First-principles data

When a free-standing 2D crystal of 3R-molybdenum(IV) selenide (N = 3 layers) is calculated with rVV10, the computed min. direct gap is 1.416 eV. In experiments on bulk MoSe2 (2H, P63/mmc), the smallest direct gap is 1.69 eV (single crystal, 77 K, A exciton series limit, E perpendicular to c, exciton absorption series).
We ran HSE06@PBE on HfO2 (P42/nmc) and found that its computed min. direct gap is 6.548 eV. As measured, HfO2 (monoclinic, P21/c) has a smallest direct gap of 5.61 eV (powder, 300 K, diffuse reflectance).
When the (10-10) surface of wurtzite CdTe (P63mc) (4.0 Å film) is calculated with HSE06@PBE, the computed min. direct gap is 2.374 eV. Measurements on CdTe (P63mc) find a band gap of 1.47 eV (film, UV-Vis absorption).
When a (0 1 0) slab of InGa2N3 (#8) (10.0-Å-thick slab) is calculated with HSE06@PBE, the computed min. direct gap is 1.774 eV.
We ran GGA-PBEsol on a (0 1 0) slab of In4AlAs2Sb3 (#8) (4.5-Å-thick slab) and found that its computed min. direct gap is 1.449 eV.
When yttrium orthoniobate (#13) is calculated with GGA-PBEsol, the computed min. direct gap is 3.743 eV. Experiment gives YNbO4 (monoclinic fergusonite, C2/c) a band gap of 4.55 eV (powder, UV-vis diffuse reflectance).
When pyrite FeS2 (Pa-3) is calculated with GLLB-SC, the computed min. direct gap is 1.417 eV.
We ran PBE0@PBE on a (0 0 1) slab of rutile magnesium difluoride (9.3-Å-thick slab) and found that its computed min. direct gap is 9.011 eV. When bulk MgF2 (P42/mnm) is measured, the band gap is 12.4 eV (reflectance).